Simulation summary

Within r2SCAN meta-GGA, the (001) surface plane of Rb2AgPS4 (space group P-1) (10.1 Å thick) is found to have a calculated band gap of 2.75 eV. Experiment gives bulk Rb2AgPS4 (P-1) a band gap of 2.6 eV (298 K, diffuse reflectance).
Li2BeSn (space group F-43m) was studied in HSEsol, where its calculated band gap equals 0.30 eV.
HfZrNb2Se6Te2 (space group Pm) was studied in revTPSS, where its calculated band gap equals 0.00 eV.
YRu2CP (space group Cmcm) was studied in DFT (PBEsol), where its calculated band gap equals 0.00 eV.